NiUF6 (R-3) | r2SCAN+rVV10 | magnetic moment: 0.00 μB per atom
YFe5Pt4 (Cmmm) | r²SCAN | V/N: 14.8 Å³/atom
K$_3$CrSe$_3$ (P6$_3$/mcm, #193) | PBE | magnetic moment: 0.00 μB per atom
MgZrBr$_3$Cl$_3$ (P$\bar{3}$1m, #162) | PBE | magnetic moment: 0.00 μB per atom
PbSn$_2$Br$_2$F$_4$ (C2/m, #12) | vdW-DF-cx | V/N: 21.0 Å³/atom
Ba$_2$FeSbO$_6$ (P$\bar{3}$m1, #164) | r²SCAN | density ρ: 6.60 g/cm^3 | decomposition energy ΔE$_d$ (compound minus competing phases): -46 meV atom⁻¹ | cohesive energy (E$_{coh}$): 5.19 eV per atom
Na$_2$PuF$_8$ (I4/mmm, #139) | r²SCAN | ΔH$_f$: -2.98 eV per atom
Ra$_2$SnBr$_3$Cl$_3$ (P2$_1$/c, #14) | HSEsol | calculated electronic band gap: 4.28 eV
RbMoRe$_2$As$_3$ (P2$_1$/m, #11) | HSE06 | calculated lowest direct bandgap: 0.70 eV
PtPoO$_4$ (P2$_1$/c, #14) | r2SCAN+rVV10 | V/N: 12.0 Å³/atom
TlOF (P63mc) | optB86b-vdW | V/N: 14.8 Å³/atom
Li$_2$AuGa (F$\bar{4}$3m, #216) | PBE | density ρ: 7.68 g/cm^3 | decomposition energy ΔE$_d$ (compound minus competing phases): -82 meV atom⁻¹ | cohesive energy (E$_{coh}$): 2.74 eV per atom | density of states at the Fermi level: 0.30 per eV per atom
LuPd2Al (P63/mmc) | r²SCAN | density ρ: 9.62 g/cm^3 | decomposition energy ΔE$_d$ (compound minus competing phases): 25 meV atom⁻¹ | cohesive energy (E$_{coh}$): 4.97 eV per atom | density of states at the Fermi level: 0.51 per eV per atom
RbGdTiO4 (P4/nmm) | PBE | density ρ: 5.74 g/cm^3 | decomposition energy ΔE$_d$ (compound minus competing phases): 49 meV atom⁻¹ | cohesive energy (E$_{coh}$): 6.10 eV per atom
hexagonal Ti$_5$Si$_3$ | r²SCAN | modulus of elasticity in shear: 101.9 GPa | Young modulus: 249 GPa [expt.: shear modulus = 96 GPa (single crystal, Hill average of elastic constants measured by resonance), Young's modulus = 234 GPa (single crystal, Hill average of elastic constants measured by resonance)]
CoGaV3Se8 (R3m) | r²SCAN | V/N: 20.6 Å³/atom
CrNbVO6 (C2) | r2SCAN+rVV10 | density ρ: 5.29 g/cm^3 | decomposition energy ΔE$_d$ (compound minus competing phases): 101 meV atom⁻¹ | cohesive energy (E$_{coh}$): 6.25 eV per atom
Rb(ClO$_4$)He (F$\bar{4}$3m, #216) | HSE06 | calculated lowest direct bandgap: 8.12 eV
PtSnBr$_6$ (R3, #146) | rev-vdW-DF2 | density ρ: 5.31 g/cm^3
tetragonal UPd2Ge2 (uranium palladium germanide) (#139) | r2SCAN+rVV10 | density ρ: 10.85 g/cm^3 | decomposition energy ΔE$_d$ (compound minus competing phases): -35 meV atom⁻¹ | cohesive energy (E$_{coh}$): 5.19 eV per atom | density of states at the Fermi level: 0.67 per eV per atom
NaMoF4 (I41md) | r²SCAN | density ρ: 3.91 g/cm^3 | decomposition energy ΔE$_d$ (compound minus competing phases): 10 meV atom⁻¹ | cohesive energy (E$_{coh}$): 4.45 eV per atom
LiCaP (P4/nmm) | LAK | V/N: 19.2 Å³/atom
GdRe$_4$GeSi (Amm2, #38) | r²SCAN | modulus of elasticity in shear: 100 GPa | Young modulus: 250 GPa
CaPt$_2$Si$_2$ (I4/mmm, #139), non-spin-polarized | r²SCAN | ΔH$_f$: -0.96 eV per atom
LiMn6In2Ga2Sn2 (Amm2) | r²SCAN | maximum local magnetic moment: 3.55 μB | volume magnetization μ$_{0M}$: 0.00 T | unsigned degree of spin polarisation at E$_F$: 0.0 % | min(E$_{non}$-FM) − E$_{FM}$: -62.7 meV per magnetic atom
NiMnS$_2$ (I$\bar{4}$2d, #122) | r²SCAN | density ρ: 3.98 g/cm^3 | decomposition energy ΔE$_d$ (compound minus competing phases): 73 meV atom⁻¹ | cohesive energy (E$_{coh}$): 4.18 eV per atom | density of states at the Fermi level: 0.60 per eV per atom
Sr$_3$PrMn$_4$O$_{12}$ (Amm2, #38) | r²SCAN (remark: 4f moments left out) | maximum local magnetic moment: 2.64 μB | volume magnetization μ$_{0M}$: 0.00 T | unsigned degree of spin polarisation at E$_F$: 0.0 % | min(E$_{non}$-FM) − E$_{FM}$: -19 meV per magnetic atom
MgOsSi$_2$ (Cmcm, #63) | r²SCAN | magnetic moment: 0.00 μB per atom
Cs4Na2Se3 (C2/m) | PBE | ΔH$_f$: -1.00 eV per atom
NiMn$_{12}$Cl$_{21}$F$_5$ (P1, #1) | r2SCAN+U+rVV10 | V/N: 21.3 Å³/atom
BaMn$_2$O$_3$ (Immm, #71), start: r²SCAN | DFT (r2SCAN) | r²SCAN bandgap before the G₀W₀ correction: 1.41 eV
Tl$_5$Tm$_2$Bi$_3$Te$_{10}$ (R$\bar{3}$m, #166) | HSE06 (remark: 4f levels left out) | calculated electronic band gap: 0.78 eV